r2SCAN gives HfGeSe4 in I4_1/a, no. 88 (-1.2% axial strain in the [100] direction) a calculated electronic band gap of 0.00 eV.

r²SCANh predicts that zinc-blende BP in F-43m, no. 216 (uniaxial strain ∥ [001]: -3.6%, transverse dimensions constant) has a calculated electronic band gap of 1.31 eV. In the lab, unstrained BP (F-43m) shows a band gap of 2.0 eV (298 K).

WC gives Nb2Mn in I4/mcm a calculated electronic band gap of 0.00 eV.

PBEsol predicts that the Zn-Sn-Bi compound ZnSnBi2 in I-42d, no. 122 has a calculated electronic band gap of 0.00 eV.

LDA gives Ga4InAs2Sb3 in Imm2, no. 44 ((001)-plane biaxial strain: +2%, cell clamped out of plane) a calculated electronic band gap of 0.00 eV.

r²SCAN-L gives cesium copper carbide (CsCuC2) in P4_2/mmc, no. 131 a calculated electronic band gap of 1.74 eV.

r2SCAN predicts that CaNaAt3 in P6_3/mmc, no. 194 (under 2 GPa) has a calculated electronic band gap of 2.11 eV.

HSE06 gives scandium iron cobalt carbide (ScFeCo2C) in P4/mmm, no. 123 a calculated electronic band gap of 0.00 eV.

HSE06 gives paraelectric Al2BaO4 a calculated electronic band gap of 5.62 eV. Experiment gives Al2BaO4 (P63) an optical gap of 6.5 eV (roughly, at 10 K, by ultraviolet excitation spectroscopy, on a powder).

TPSS gives Mg4GeSe5 in I4/m, no. 87 ((001)-plane biaxial strain: +1.5%, cell clamped out of plane) a calculated electronic band gap of 1.28 eV.

LDA predicts that GeSe2O8 in C2/m has a calculated electronic band gap of 2.44 eV.

r2SCAN gives the Li-Ti-Rh-Pb compound LiTiRhPb in F-43m, no. 216 (under 5 GPa) a calculated electronic band gap of 1.22 eV.

GW (G0W0 from r²SCAN) predicts that strontium cadmium sulfide (Sr2CdS3) in Immm, no. 71 has a calculated electronic band gap of 3.37 eV.

PBEsol predicts that the Mg-Ir-Ag compound Mg6IrAg2 in P-3m1, no. 164 (keeping the Mg6IrRh2 lattice) has a calculated electronic band gap of 0.00 eV.

HISS predicts that ZnHg3Se3Te in Pm, no. 6 has a calculated electronic band gap of 0.66 eV.

optB88-vdW gives titanium tungsten antimonide (TiW2Sb) in P4_2/mmc, no. 131 a calculated electronic band gap of 0.00 eV.

HSE06 gives the Sr-Ir-Ru compound Sr8IrRu3 in Pm-3m, no. 221 a calculated electronic band gap of 0.00 eV.

vdW-DF-cx predicts that Cd3Pb2STe4 in R3m has a calculated electronic band gap of 0.57 eV.

BEEF-vdW predicts that the Ni-Zn-Al compound NiZnAl4 in I4_1/amd, no. 141 has a calculated electronic band gap of 0.00 eV.

HSE06 predicts that lithium iron bromide (LiFeBr4) in I-4, no. 82 (keeping the LiFeCl4 lattice) (remark: doubtful: it relaxed to a cell whose proportions differ from the given one's by over 8%) has a calculated electronic band gap of 2.88 eV.

r²SCAN+D3(BJ)+SOC gives Sb4O2S2TeSe in Cm, no. 8 (+1% axial strain in the [010] direction) a calculated electronic band gap of 0.87 eV.

r2SCAN predicts that yttrium indium gallium nitride (Y4InGaN6) in P2/m, no. 10 (keeping the Sc4InGaN6 lattice) has a calculated electronic band gap of 1.18 eV.

r2SCAN predicts that Al3BP4 in R3m, no. 160 (keeping the Al3BAs4 lattice) has a calculated electronic band gap of 1.10 eV.

optB88-vdW predicts that titanium tantalum carbide (TiTa2C2) in Immm, no. 71 has a calculated electronic band gap of 0.00 eV.